Simulation summary

r²SCAN gives tetragonal SrHfPt<sub>2</sub> in P4/mmm (remark: metallic, and in good metals electrons carry most of the heat) a bulk over shear modulus of 2.48, a longitudinal sound speed of 3.50 km/s, a transverse sound speed of 1.79 km/s, a mean sound speed of 2.01 km/s, a Debye temperature of 215 K and a minimum lattice thermal conductivity of 0.51 W/(m K).

r²SCAN predicts that YIrAs in I41md has a states at the Fermi level of 0.42 per eV per atom.

r²SCAN gives monoclinic Pb<sub>3</sub>(AsO<sub>4</sub>)<sub>2</sub> in P2<sub>1</sub>/c a r2SCAN gap without the coupling of 3.93 eV.

r²SCAN predicts that rhombohedral Co<sub>3</sub>Ga<sub>2</sub>Al<sub>2</sub> in R-3m has a mean Bader charge (Co) of -1.37 e, a mean Bader charge (Ga) of 0.14 e and a mean Bader charge (Al) of 1.92 e.

r²SCAN+rVV10 predicts that triclinic C<sub>16</sub>H<sub>12</sub>Br<sub>2</sub>N<sub>4</sub>Zn in P-1 has a volume of 11.3 Å³/atom.

r²SCAN+rVV10 gives δ-CsPbI<sub>3</sub> in Pnma an energy of formation of -1.20 eV/atom. Experimentally, it has a formation enthalpy of -538.9 kJ/mol (solution calorimetry in DMSO).

r²SCAN gives CuSbTeO6 in P-31c (remark: elastically unstable) a density of 6.20 g/cm³.

r²SCAN predicts that monoclinic CaNiSn<sub>2</sub> in P2<sub>1</sub>/m has a permittivity at 633 nm (ε1) of 0.94 and a permittivity at 633 nm (ε2) of 13.